DFT results

WS3 (tungsten trisulphide) (#129), pressurized to 0.5 GPa
functional: PBE+D3(BJ)
atomic volume: 27.8 A^3/atom

hexagonal close-packed platinum
functional: r2SCAN
atomic volume: 15.5 A^3/atom
measured: Pt (Fm-3m): volume 15.08 Å³/atom (diffraction)